Calculated properties

In experiments on Ge2SSe (alloy, Pnma), the band gap is 1.28 eV (optical absorption). Calculations on Ge2SSe (P21/m) with rev-vdW-DF2 yield a calculated band gap of 0.9 eV.
Calculations on NaGeI3 (P21/m) with PET-OMat-S (machine-learned potential) yield a formation energy of -0.8 eV/atom.
With PET-OMat-S (machine-learned potential), we obtain for Hg3K2Ge2Se8 (C2) a formation energy of -0.5 eV/atom.
With PBEsol, we obtain for Pt2ThSi2 (I4/mmm) ((100) biaxial strain, ε = -1.2%) a volume of 17 Å³/atom.
With PBEsol, we obtain for GaCu2Ag (P4/mmm) a calculated band gap of 0.0 eV.
Calculations on Al2PSb (R3m) (ε_biax = +1.6% in the (0001) plane, all other strains zero) with PET-MAD-S 1.6 (machine-learned potential) yield an energy relative to the unstrained cell of 5.713 meV/atom and a mean in-plane stress, positive in tension of 2.224 GPa.
With LDA, we obtain for Sn2CdZnO6 (R3) (under uniaxial strain of +3.6% in the [0001] direction, other dimensions fixed) an energy relative to the unstrained cell of 8.194 meV/atom and a uniaxial stress, positive in tension of 6.507 GPa.
Experimentally, CaO (Fm-3m) has a melting point of 3174 K (NaCl type, solar furnace). With r2SCAN, we obtain for rock-salt CaO (Fm-3m) a melting point of 2917 K.
With PBEsol, we obtain for CoRuB2 (P21/m) (keeping the FeCoB2 lattice) a density of states within about 0.2 eV of the Fermi level of 0.714 states/eV per atom.
With r2SCAN, we obtain for Mo2Cr2CN3 (P3m1) (+1.5% biaxial strain in the (10-10) plane, other dimensions held) (remark: doubtful) a density of states within about 0.2 eV of the Fermi level of 0.480 states/eV per atom.
With MACE-MPA-0 (machine-learned potential), we obtain for CrWVN3 (P3m1) (remark: without LO-TO splitting) a highest zone-center phonon frequency of 472 cm-1.
With PBE, we obtain for CuPt-ordered Ga2AsSb (R3m) (at 6 gigapascals) a volume of 25 Å³/atom.
With r2SCAN, we obtain for ZnLaSbSe (P4/nmm) a bulk modulus of 40 GPa.
With PBE+D3, we obtain for Ruddlesden-Popper strontium orthostannate (I4/mmm) a hole mass (harmonic mean over directions) of 1.335 m_e.
Calculations on Ti3ZrO8 (P2/m) with PBE yield a lattice constant a of 4.696 Å, a lattice constant b of 3.052 Å, a lattice constant c of 9.410 Å, a density of 4.467 g/cm³, a mean distance to the nearest neighbour of 1.989 Å and a β of the conventional cell of 90.19 °.
Calculations on AlTaTiC (P-3m1) (ε_biax = +3% in the (0001) plane, all other strains zero) with PET-OMat-S (machine-learned potential) yield an energy relative to the unstrained cell of 28.34 meV/atom and a mean in-plane stress, positive in tension of 9.924 GPa.